crystal, space group, case, functional, remark, theoretical bandgap energy [eV], experimental value
NbRuIrMo, Pmmm, -, sX-LDA, -, 0.00, -
Al₂B₂P₃As, "P3m1, trigonal", applied [0001]–[112̄0] shear of +4.5%, HSE06, -, 0.64, -
Ba₂GaTaO₆, "P4/mmm, tetragonal", -, HSE06, -, 2.55, -
Hg2Mg2S3Se, Pmm2, -, HSE06, -, 1.76, -
Mn₃Co₄Sn, "I4/mmm, tetragonal", -, HSE06, -, 0.00, -
ordered Sn₀.₂₅Ge₀.₁₂₅Si₀.₆₂₅, "P3m1, trigonal", biaxially strained by +1.6% in the (0001) plane, HISS+SOC, doubtful, 0.26, -
gallium monoxide, "Immm, orthorhombic", -, SCAN, -, 2.26, -
SnSi₄O₉, "C2, monoclinic", lattice fixed to that of SnGe₄O₉, DD-RSH-CAM, -, 6.58, -
LiCaYF₆, "P3, trigonal", -, WC, -, 8.15, -
Hg₂ZnSeTe₂, "Cm, monoclinic", -, r2SCAN, -, 0.00, -
IST, "I4/mmm, tetragonal", -, HSE06, -, 0.00, -
δ-Al₃Ni₂, "P3̄m1, trigonal", applied [0001]–[112̄0] shear of +1.5%, vdW-DF2, -, 0.00, -
Y₂Pt₂In, "Immm, orthorhombic", -, HISS, -, 0.00, -
In₃SbSe₂, "Fmmm, orthorhombic", -, PBEsol, -, 0.00, -
Sn₂TiS₃Se₃, "P3m1, trigonal", at 2 gigapascals, HSE06+D3(BJ), -, 0.74, -
Cs₂TeCl₄I₂, "I4/mmm, tetragonal", at 4.5 gigapascals, PBEsol, -, 1.22, -
RbCN, Pmmn, -, M06-HF, -, 12.70, -
SrYLiSe3, Cmcm, -, r2SCAN, -, 1.98, -
InAl₃P₂As₂, "Cmm2, orthorhombic", -, r2SCANh, -, 2.12, -
Ti3Sn2S5Se5, P3m1, at 4 GPa, HSE12, doubtful, 0.36, -
In₃NPAs, "P3m1, trigonal", at 1 gigapascals, HSEsol, -, 0.00, -
V₄NiZn, "P4/mmm, tetragonal", -, HSEsol, -, 0.00, -
hafnia, "P4₂/nmc, tetragonal", at 7.5 gigapascals, M06-SX, -, 6.76, HfO2 (amorphous) at ambient pressure: band gap = 5.7 eV (electron energy loss spectroscopy)
La₂ZrScGe₂, "Immm, orthorhombic", at 8 gigapascals, r2SCAN+D3(BJ)-ATM, -, 0.00, -
hcp argon, "P6₃/mmc, hexagonal", -, rVV10, -, 8.36, Ar (Fm-3m): band gap = 14.16 eV (limit of the j=3/2 exciton series)
Sr2ZnAl6, C2/m, -, r2SCAN+SOC, -, 0.00, -
LaCuSnS3, P21/m, +2% biaxial strain in the (001) plane, vdW-DF-cx, -, 1.28, -
B₂AlInPAs₃, "Cm, monoclinic", -, HSE06, -, 0.72, -
ordered Mg₀.₅Zn₀.₅O, "P6̄m2, hexagonal", -, HSE12, -, 3.45, "Mg0.5Zn0.5O (alloy, P63mc): band gap = 4.5 eV (film)"
PbHg₄Se₅, "I4̄m2, tetragonal", -, WC, -, 0.00, -
ZrMnCoGe, "F4̄3m, cubic", -, B3LYP+SOC, -, 1.41, -
CuAgCoBr₄, "I4̄, tetragonal", "uniaxial ε_[110] = +3%, ε⊥ = 0", HSE06, -, 3.07, -